Calculated properties

Experiment gives GeBi2Te4 (alloy, R-3m) a formation enthalpy of -0.1688 eV/atom (quantitative DTA). At the DFT (PBE) level, GeBi2Te4 (I-4m2) shows a formation energy of -0.03 eV per atom.